First-principles data

Task: estimate the r²SCAN+rVV10 result for monoclinic LiYO$_2$.
Answer: computed band-gap energy 4.82 eV

Task: estimate the r²SCAN+rVV10 result for monoclinic Cs$_2$Cu$_3$Se$_3$ (cesium copper selenide) (space group No. 8).
Answer: computed band-gap energy 0.00 eV

Task: estimate the HSE result for trigonal Ga$_3$AsO$_6$ (space group No. 147).
Answer: computed band-gap energy 5.01 eV

Task: estimate the HSE result for antifluorite K$_2$S.
Answer: computed band-gap energy 3.30 eV

Task: estimate the r²SCAN result for monoclinic TiNbSbO$_6$ (space group No. 14).
Answer: computed band-gap energy 2.24 eV

Q: What does DD-r²SCANH with spin-orbit coupling give for Na3LuTiO5 (space group C2/m)?
A: The computed band-gap energy is 5.87 eV.

Task: estimate the HSE06+D3 result for monoclinic Sr$_3$Pb$_5$TeBr$_{14}$ (space group No. 6).
Answer: computed band-gap energy 2.45 eV

Task: estimate the HSE result for tetragonal SrS$_2$ (strontium sulfide) (space group No. 140).
Answer: computed band-gap energy 2.35 eV
As measured, SrS2 (C2/c) has a band gap of 2.47 eV (nanostructure, diffuse reflectance).

Q: What does r²SCAN give for monoclinic Zn$_2$GaTe$_2$SeI (space group No. 8)?
A: The computed band-gap energy is 1.78 eV.

Task: estimate the HSE result for orthorhombic Ga$_3$PTe$_3$ (space group No. 20).
Answer: computed band-gap energy 0.68 eV

Task: estimate the DD-r²SCANH with spin-orbit coupling result for hexagonal Cs$_3$AgO (cesium silver oxide) (space group No. 194).
Answer: computed band-gap energy 2.77 eV

Q: What does r²SCAN+rVV10 give for rhombohedral ScAlCl$_6$ (scandium aluminum chloride) (space group No. 146)?
A: The computed band-gap energy is 4.19 eV.